{"compound": "stephanite (Ag5S4Sb)", "method": "PBEsol", "CBM effective mass [m_0]": 0.19}
{"compound": "monoclinic B4CoPd3", "space_group": "Pm", "system": "lattice parameters set to Fe3CoB4 values", "method": "WC", "mean density of states in a window of roughly ±0.2 eV centred on EF [states/eV per atom]": 0.407}
{"compound": "tetragonal cobalt(II) oxide (CoO)", "space_group": "I-4m2", "measured": "CoO (NaCl type): ordered moment 3.8 μB (for Co, low temperature, type 2 structure, moment 11.5 deg from [001], neutron diffraction)", "method": "PBE+U", "largest local spin magnetic moment μ_spin [μB]": 2.553}
{"compound": "hexagonal zinc germanium nitride (ZnGeN2)", "space_group": "P-6m2", "measured": "ZnGeN2 (Pna21): highest zone-centre phonon 785.9 cm⁻¹ (single crystal, polarized micro-Raman)", "method": "PBE+D3(BJ)", "remark": "without LO-TO splitting", "highest Γ-point phonon frequency [cm^-1]": 659}